First-principles data

* BaSrRh4Ge4 (C2/m): DFT-PBEsol density of states within about 0.2 eV of the Fermi level 0.285 states/eV per atom, shear modulus (Hill average) 54.71 GPa, Young's modulus (Hill average) 134.7 GPa, Poisson's ratio (Hill average) 0.231, longitudinal speed of sound in a polycrystal 4.439 km/s, transverse speed of sound in a polycrystal 2.626 km/s
* RhAl2 (Fm-3m, No. 225), Si incorporated on the Al sublattice (Si_Al), 1 in 16: DFT (r2SCAN) density of states within about 0.4 eV of the Fermi level 0.400 states/eV per atom
* Li (Im-3m): DFT-PBE density of states within about 0.4 eV of the Fermi level 0.485 states/eV per atom
* Ti2SiGe3 (C2, No. 5): DFT-PBEsol (remark: doubtful: it includes the strain energy of another functional's geometry) formation energy -0.53 eV per atom
* ilmenite LiNbO3, neutral Nb self-interstitial (Nb_i), 40-atom cell, from the pure elements: DFT (LDA) (remark: doubtful: it includes the strain energy of another functional's geometry) formation energy 0.96 eV
* Rb2SnI6 (Fm-3m): DFT (LDA) formation energy -1.23 eV per atom
* AlGa7P7Sb (Cm, No. 8): SevenNet-0 (machine-learned potential) shear modulus (Hill average) 29.27 GPa, Young's modulus (Hill average) 77.13 GPa, highest zone-centre vibration of the computed cell 396.3 cm⁻¹, energy of mixing from Ga8P7Sb and Al8P7Sb in the Cm structure 2.440 meV/atom, Poisson's ratio (Hill average) 0.318, Vickers hardness (empirical estimate) 4.419 GPa
* Al (Fm-3m, No. 225): SCAN volume 16.1 Å³ per atom; vs experiment: volume = 16.41 Å³/atom (diffraction)
* NiAuSn8 (C222, No. 21): DFT (r2SCAN) formation energy 0.01 eV per atom
* Ta2PdS6 (C2/m, No. 12), P incorporated on the S sublattice (P_S) (site 1 of 3), 1 in 18: PBE+D3(BJ) substitution energy 1.88 eV
* Pd2Si (P31m), Al substituting for Si (site 2 of 2), 1 in 9: DFT-PBE substitution energy -0.03 eV
* K4IrO4 (I4/m, No. 87): r²SCAN+D3(BJ)-ATM magnetic moment 0.33 μB per atom
* SnGeSiN4 (Pm, No. 6), neutral Si-on-Ge antisite (Si_Ge) (site 2 of 2), 28-atom cell, from the pure elements: PET-MAD-S 1.6 (machine-learned potential) formation energy -2.47 eV
* SnSSe (Cm, No. 8), atomically thin sheet, 1 layer: PBE+D3(BJ) (remark: doubtful) electron affinity 5.12 eV
* MgCd3S2Te2 (R3m, No. 160), (11-20) surface plane, 6.5 Å film: DFT-PBE theoretical band gap 1.91 eV
* wurtzite CdTe (P63mc, No. 186), (11-20) surface plane, 13.8 Å film: SCAN (remark: doubtful: it includes the strain energy of another functional's geometry) surface energy 0.24 J/m²
* C (Fd-3m), (111) surface, 18.6 Å film, hydrogen-capped: HSE06@PBE electron affinity 0.71 eV
* InGaSSe (P63mc, No. 186): rVV10 (remark: doubtful: it includes the strain energy of another functional's geometry) formation energy -0.53 eV per atom
* LaRu2Si2 (I4/mmm, No. 139): BLYP density of states within about 0.2 eV of the Fermi level 0.426 states/eV per atom
* Ga4TeSe2S (P3m1), Si substituting for Ga (site 1 of 4), 1 in 16: PBE+D3(BJ) lattice constant a 3.821 Å, lattice constant c 15.87 Å, mean distance from the doped site to its 4 nearest neighbours 2.538 Å, change in volume per atom -0.454 %
* PbFe2ZrO6 (R3, No. 146), neutral Fe monovacancy (V_Fe) (site 2 of 2), 30-atom cell, from the pure elements: DFT-PBE (remark: not the ground state; doubtful) formation energy 1.75 eV
* WMo3 (R-3m, No. 166), (0001) surface plane, 3.6 Å film: rSCAN work function 4.22 eV
* SrPtAs (P63/mmc), (11-20) surface, 8.6 Å film: PET-OMAD-S (machine-learned potential) surface energy 0.98 J/m²
* NiZn, (110) film, about 8 Å thick, with Hg for the outermost Zn: DFT-PBEsol density of states within about 0.2 eV of the Fermi level 0.587 states/eV per atom
* CaIn2Si2 (P4mm, No. 99): DFT-PBEsol lattice constant a 4.357 Å, lattice constant c 7.153 Å
* In2GaN3 (Cmc21, No. 36): DFT-PBEsol (remark: doubtful: it includes the strain energy of another functional's geometry) formation energy -0.17 eV per atom
* Sb2Se2Te (R-3m, No. 166), Sn incorporated on the Sb sublattice (Sn_Sb), under +3% of biaxial strain in the (0001) plane (on the ordered crystal's own axes), 1 in 14: PBE+D3(BJ) lattice constant a 4.232 Å, lattice constant c 27.81 Å, mean distance from the doped site to its 6 nearest neighbours 3.034 Å, change in volume per atom -0.560 %
* W3GeSi5 (Fmm2): DFT-PBE density of states within about 0.2 eV of the Fermi level 0.110 states/eV per atom
* AuCuSnBi (P3m1), neutral Au vacancy, 36-atom cell, from the pure elements: AM05 (remark: doubtful: it includes the strain energy of another functional's geometry) formation energy 0.96 eV
* WMoN2 (P3m1, No. 156): DFT (LDA) density of states within about 0.2 eV of the Fermi level 0.637 states/eV per atom
* ScAl2InO6 (R3, No. 146): DFT-PBEsol density 4.989 g/cm³, mean distance to the nearest neighbour 1.963 Å, lattice constant a 5.127 Å, lattice constant c 13.59 Å, mean distance from Al to its 6 nearest neighbours 1.952 Å, mean distance from In to its 6 nearest neighbours 2.185 Å
* CdZnS2 (R3m), neutral Zn-on-S antisite (next to 3 Cd and 1 Zn), 28-atom cell, from the pure elements: DFT-PBEsol formation energy 3.94 eV